Simulation summary

1. TiMoSi4 (space group F222), spin-orbit: if heavy: DFT (r2SCAN) ρ(300 K) for 8 nm × 8 nm wire (r2SCAN, SOC-corrected where applicable) 41.3 uOhm cm
2. Cu2MoO4 (space group I-42d): r2SCAN+U formation enthalpy -1.30 eV atom⁻¹
3. Na4NbO4 (space group P2/c): DFT (r2SCAN) ρ_calc 3.27 g/cm^3, energy relative to competing phases 42 meV atom⁻¹, cohesive energy (E_coh) 4.58 eV atom⁻¹, total density of states (TDOS) at EF 0.05 per eV per atom
4. LaTeS (space group P4/nmm): r2SCAN, for the best-conducting or the mean polarisation (remark: above a zero of ε1 at 2.47 eV that is too damped to count) first plasmon energy Ep (best-conducting or mean polarisation) 10.98 eV
5. Li6Pd2H7 (space group Fm-3m): DFT (PBEsol) volume per atom 8.2 Å3/atom
6. (001)-oriented Hf2TiPt3Zn3 surface (space group Cmcm): DFT (PBEsol) surface energy per unit area 1.76 J/m2
7. CsZr2Ti3NbO13 (space group P-1): r2SCANh ρ_calc 3.66 g/cm^3, energy relative to competing phases 76 meV atom⁻¹
8. (011)-oriented Ag2InGaTe2Se2 surface (space group P1): DFT (r2SCAN) surface energy per unit area 0.32 J/m2
9. InGa3N4 (space group Cm): Boltzmann equation in r2SCAN ratio of coherence conductivity κc to total lattice thermal conductivity κL at 300 K (BTE with the r2SCAN functional) 0.09 %, r2SCAN Boltzmann-transport lattice thermal conductivity anisotropy (highest/lowest direction) at 300 K 1.41, smallest principal value of the lattice thermal conductivity tensor at 300 K from the Boltzmann transport equation with r²SCAN 67.26 W m-1 K-1, r2SCAN BTE mode-averaged phonon linewidth normalized by frequency at 300 K 0.28 %, r2SCAN BTE lattice thermal conductivity at 300 K, averaged over x, y and z 79.30 W m-1 K-1; vs lab value: In0.25Ga0.75N (alloy, P63mc): thermal conductivity 2.8 W/(m K) (film, 608 nm, 295 K, time-domain thermoreflectance)
10. PtSn2S6 (space group P-31m): HSE06+D3 calculated energy band gap 2.15 eV
11. (110)-oriented BaRu2Si2 surface (space group Fddd): DFT (r2SCAN) work function φ 3.82 eV
12. Na3AgAu2Se3 (space group Pnma): r2SCANh, of the electrons alone, at long wavelengths double refraction 0.525, optical refractive index 2.255
13. Li6Mg2SnS6 (space group R-3): DFT (r2SCAN) incompressibility 53 GPa
14. Ba3TeO6 (space group I41/a): hybrid DFT (HSE06) calculated direct gap Eg^dir 5.21 eV
15. Ba3LaZr2Ti2N8 (space group Cm): DFT (r2SCAN) magnetic moment 0.00 μ_B/atom
16. Zn2(NH2)Br3 (space group C2): hybrid DFT (HSE06) calculated energy band gap 4.53 eV
17. AgSiTe3 (space group P-31m): r2SCAN+D4 magnetic moment 0.00 μ_B/atom
18. Tc4C (space group R-3m), spin-orbit: if heavy: anisotropic Eliashberg theory in r2SCAN anisotropic Eliashberg Tc (r2SCAN, with any spin-orbit correction) 6.2 K
19. Li2BaMg4 (space group I4/mmm): DFT (r2SCAN) incompressibility 22 GPa
20. Ba4NiO5 (space group P4/nmm): HSE06, on the structure from r2SCAN+U high-frequency dielectric constant 3.86
21. TlBaAg2Cu2Se4 (space group Cmm2): DFT (r2SCAN) G-modulus 16 GPa, Young's modulus 44 GPa
22. Sr2OBr2 (space group Ibam): DFT (r2SCAN) (remark: or more) mh* along the heaviest direction 50 m_0
23. Pt2B (space group P63/mmc): DFT (PBEsol) calculated energy band gap 0.00 eV
24. (11-20)-oriented LiIrMo3O8 surface (space group P63mc): r2SCAN+U ionization potential 5.93 eV
25. MgIn2N2 (space group R-3m): r2SCAN+rVV10 calculated direct gap Eg^dir 0.68 eV
26. (100)-oriented MgCu2-type PrOs2 surface: DFT (r2SCAN) work function φ 3.39 eV
27. PrCuO3 (space group R-3c): r2SCAN+U with the gap of HSE06, with independent particles imaginary refractive index k of the film at 365 nm 2.22, Re(ñ) of the film at 365 nm 1.89
28. Sr21La6O26 (space group I4/mmm): DFT (r2SCAN) ρ_calc 5.51 g/cm^3, energy relative to competing phases 76 meV atom⁻¹, cohesive energy (E_coh) 5.43 eV atom⁻¹, total density of states (TDOS) at EF 0.20 per eV per atom
29. SrThN2 (space group R-3m), temperature: 600, bands: hse06, carriers: holes, doping: 19: r2SCAN's bands fitted to HSE06's (with spin-orbit coupling) HSE06 band gap of the underlying bands, including spin–orbit coupling 1.55 eV
30. (11-20)-oriented CaY4ReIr2AlH24 surface (space group P3m1): DFT (r2SCAN) surface energy per unit area 0.68 J/m2
31. RuCu2Al4 (space group R-3m): DFT (PBEsol) ρ_calc 5.64 g/cm^3, energy relative to competing phases 46 meV atom⁻¹, total density of states (TDOS) at EF 0.27 per eV per atom
32. Hf5Si3 (space group I4/mcm): anisotropic Eliashberg theory in PBEsol Tc obtained by solving the anisotropic Eliashberg equations 2.2 K